DFT-PBEsol run on Ag2 Al2 S3 Se1 (No. 5) finished: a = 11.97 Å, b = 5.657 Å, unit-cell parameter c = 5.736 Å, mass density = 4.304 g/cc, mean NN distance = 2.339 Å, conventional unit cell angle β = 117.9 °
HSE06+D3 run on As2 S2 Se1 (No. 166), +1.5% biaxial strain in the (0001) plane finished: a = 3.690 Å, unit-cell parameter c = 27.39 Å, mass density = 4.519 g/cc, mean NN distance = 2.549 Å, minimum first-shell distance around As = 2.493 Å, maximum distance from As to its first-shell neighbors = 2.770 Å
DFT-HSE06 run on Rb2SiH6 (Fm-3m) finished: a = 8.148 Å, mass density = 2.518 g/cc, mean NN distance = 1.896 Å, minimum first-shell distance around Rb = 2.913 Å, maximum distance from Rb to its first-shell neighbors = 2.913 Å [observed: a = 8.157 Å (powder X-ray diffraction)]
DFT-PBEsol run on sodium azide (No. 12) (remark: doubtful) finished: a = 6.239 Å, unit-cell parameter c = 5.346 Å [observed: a = 6.211, b = 3.658, c = 5.323 Å (on the paper's own axes)]
r2SCAN+D3(BJ) run on Mo1 S4 Te2 W2 (No. 8), -1% uniaxial strain along [010] finished: a = 17.04 Å, b = 3.256 Å, unit-cell parameter c = 6.825 Å, mass density = 7.713 g/cc, mean NN distance = 2.471 Å, minimum first-shell distance around Te = 2.703 Å
DFT-r2SCAN run on Ag1 In1 Sn1 (No. 12), +2% uniaxial strain along [001] finished: a = 7.838 Å, b = 4.508 Å, unit-cell parameter c = 8.879 Å, mass density = 7.595 g/cc, mean NN distance = 2.833 Å, minimum first-shell distance around Ag = 2.799 Å
DFT-r2SCAN run on Cd1 S3 Te2 Zn4 (No. 44) finished: a = 4.068 Å, b = 4.103 Å, unit-cell parameter c = 28.81 Å, mass density = 5.008 g/cc, mean NN distance = 2.445 Å
r2SCAN+rVV10 run on W2V2STe7 (P3m1), +1% biaxial strain in the (0001) plane finished: a = 3.552 Å, unit-cell parameter c = 27.67 Å, mass density = 7.662 g/cc, mean NN distance = 2.673 Å, minimum first-shell distance around Te = 2.695 Å, maximum distance from Te to its first-shell neighbors = 2.746 Å
DFT-PBEsol run on Ba1 Ge2 Mn2 (No. 139), spins ferromagnetic finished: a = 4.036 Å, unit-cell parameter c = 12.45 Å, mass density = 6.428 g/cc, mean NN distance = 2.595 Å [observed: Ba1 Ge2 Mn2 (I4/mmm): a = 4.47, c = 10.99 Å]
HSE06+D3 run on C6H18N8O6S2 (No. 2), -1.2% biaxial strain in the (001) plane finished: a = 6.914 Å, b = 7.077 Å, unit-cell parameter c = 7.843 Å, mass density = 1.680 g/cc, mean NN distance = 1.108 Å, minimum first-shell distance around N = 1.010 Å
DFT-r2SCAN run on In1 Pd3 (No. 221) finished: a = 4.006 Å, mass density = 11.21 g/cc, mean NN distance = 2.833 Å, minimum first-shell distance around Pd = 2.833 Å, maximum distance from Pd to its first-shell neighbors = 2.833 Å
DFT-r2SCAN run on C3 Ge2 Sn3 (No. 6), +0.75% uniaxial strain along [100] finished: a = 5.369 Å, b = 3.665 Å, unit-cell parameter c = 7.299 Å, mass density = 6.214 g/cc, mean NN distance = 1.973 Å, minimum first-shell distance around C = 1.539 Å
DFT-r2SCAN run on ordered GaP0.2As0.8 (No. 44), -1.5% biaxial strain in the (001) plane finished: a = 3.919 Å, b = 19.58 Å, unit-cell parameter c = 5.689 Å, mass density = 5.167 g/cc, mean NN distance = 2.404 Å, minimum first-shell distance around P = 2.356 Å
DFT-PBEsol run on As2 Fe1 Pd1 Sr1 (No. 22) finished: a = 5.862 Å, b = 5.867 Å, unit-cell parameter c = 11.18 Å, mass density = 6.906 g/cc, mean NN distance = 2.615 Å, minimum first-shell distance around Sr = 3.290 Å
DFT-PBEsol run on Ir1 U1 (No. 14), +4.5% uniaxial strain along [010] finished: a = 5.498 Å, b = 10.71 Å, unit-cell parameter c = 5.454 Å, mass density = 18.00 g/cc, mean NN distance = 2.746 Å, minimum first-shell distance around U = 2.732 Å [observed: Ir1 U1 (P21/c): b = 10.59 Å (on the paper's own axes)]
DFT-r2SCAN run on AgCuSnTe3 (P21/m), -0.8% uniaxial strain along [100] finished: a = 8.293 Å, b = 4.340 Å, unit-cell parameter c = 8.824 Å, mass density = 7.042 g/cc, mean NN distance = 2.808 Å, minimum first-shell distance around Sn = 2.985 Å
DFT-r2SCAN run on Cd2 O5 U1 (No. 15), +2% biaxial strain in the (001) plane finished: a = 11.88 Å, unit-cell parameter c = 7.920 Å, mass density = 7.636 g/cc, mean NN distance = 2.092 Å, minimum first-shell distance around Cd = 2.186 Å, relative change in the (001) interplanar spacing = -3.127 %
DFT-r2SCAN run on C3 Nb2 Zr2 (No. 12) finished: a = 10.96 Å, b = 3.273 Å, unit-cell parameter c = 5.547 Å, mass density = 6.952 g/cc, mean NN distance = 2.208 Å, conventional unit cell angle β = 104.0 °
DFT-r2SCAN run on Fe4 Si3 Ti1 (No. 123), -1% biaxial strain in the (001) plane finished: a = 3.887 Å, unit-cell parameter c = 5.588 Å, mass density = 6.991 g/cc, mean NN distance = 2.378 Å, minimum first-shell distance around Ti = 2.426 Å, maximum distance from Ti to its first-shell neighbors = 2.426 Å
DFT-HSE06 run on Li1 Na1 S4 Ta2 (No. 164) finished: a = 3.352 Å, unit-cell parameter c = 13.56 Å, mass density = 6.542 g/cc, mean NN distance = 2.531 Å
DFT-r2SCAN run on C5 Si2 Ti1 V2 (No. 156), +0.5% biaxial strain in the (0001) plane finished: a = 3.166 Å, unit-cell parameter c = 13.13 Å, mass density = 3.874 g/cc, mean NN distance = 1.917 Å, minimum first-shell distance around C = 1.859 Å, maximum distance from C to its first-shell neighbors = 2.098 Å
DFT-PBEsol run on Hg3 Mg1 S2 Se2 (No. 42) finished: a = 8.421 Å, b = 8.424 Å, unit-cell parameter c = 11.92 Å, mass density = 6.664 g/cc, mean NN distance = 2.525 Å
DFT-r2SCAN run on La1 Si2 Sr1 Zn2 (No. 164), +0.75% biaxial strain in the (0001) plane finished: a = 4.266 Å, unit-cell parameter c = 8.914 Å, mass density = 4.886 g/cc, mean NN distance = 2.745 Å, minimum first-shell distance around Zn = 2.464 Å, maximum distance from Zn to its first-shell neighbors = 2.464 Å
HSE06+D3 run on C2 Cl4 (No. 14), at 2 GPa finished: a = 5.197 Å, b = 7.473 Å, unit-cell parameter c = 7.147 Å, mass density = 2.261 g/cc, mean NN distance = 1.574 Å, mean radius of the first coordination shell around the chlorine site = 1.691 Å
DFT-r2SCAN run on Al1 Ga4 In3 N8 (No. 6) finished: a = 5.387 Å, b = 3.300 Å, unit-cell parameter c = 11.52 Å, mass density = 6.182 g/cc, mean NN distance = 1.966 Å, conventional unit cell angle β = 90.17 °
DFT-r2SCAN run on In1 N2 Zr3 (No. 194), at 12 GPa finished: a = 3.193 Å, unit-cell parameter c = 19.96 Å, mass density = 7.849 g/cc, mean NN distance = 2.380 Å, minimum first-shell distance around Zr = 2.249 Å, maximum distance from Zr to its first-shell neighbors = 2.255 Å
DFT-PBEsol run on Al4 Cu1 Ir1 Ni4 (No. 8), -1.5% biaxial strain in the (100) plane finished: a = 13.25 Å, b = 3.818 Å, unit-cell parameter c = 4.945 Å, mass density = 8.430 g/cc, mean NN distance = 2.434 Å, minimum first-shell distance around Cu = 2.440 Å
DFT-r2SCAN run on Ni2In-type dicobalt germanide finished: a = 3.957 Å, unit-cell parameter c = 4.942 Å, mass density = 9.441 g/cc, mean NN distance = 2.347 Å [observed: a = 3.93, c = 5 Å (NiAs type, composition may deviate from nominal), density 8.91 g/cm³ (hexagonal)]
DFT-PBEsol run on Ba1 Cr1 S2 (No. 129), spins parallel finished: a = 4.534 Å, unit-cell parameter c = 8.934 Å, mass density = 4.583 g/cc, mean NN distance = 2.539 Å
DFT-r2SCAN run on Cu4 La4 O4 S1 Se3 (No. 99), +0.8% uniaxial strain along [110] finished: a = 5.734 Å, unit-cell parameter c = 8.698 Å, mass density = 6.635 g/cc, mean NN distance = 2.395 Å, minimum first-shell distance around La = 2.365 Å, maximum distance from La to its first-shell neighbors = 2.384 Å
DFT-PBEsol run on Al4 Co3 Pt1 (No. 229) finished: a = 5.793 Å, mass density = 8.197 g/cc, mean NN distance = 2.508 Å
DFT-r2SCAN run on ZnSc4As4S (R3m) finished: a = 4.205 Å, unit-cell parameter c = 52.38 Å, mass density = 3.583 g/cc, mean NN distance = 2.542 Å, minimum first-shell distance around As = 2.398 Å, maximum distance from As to its first-shell neighbors = 2.658 Å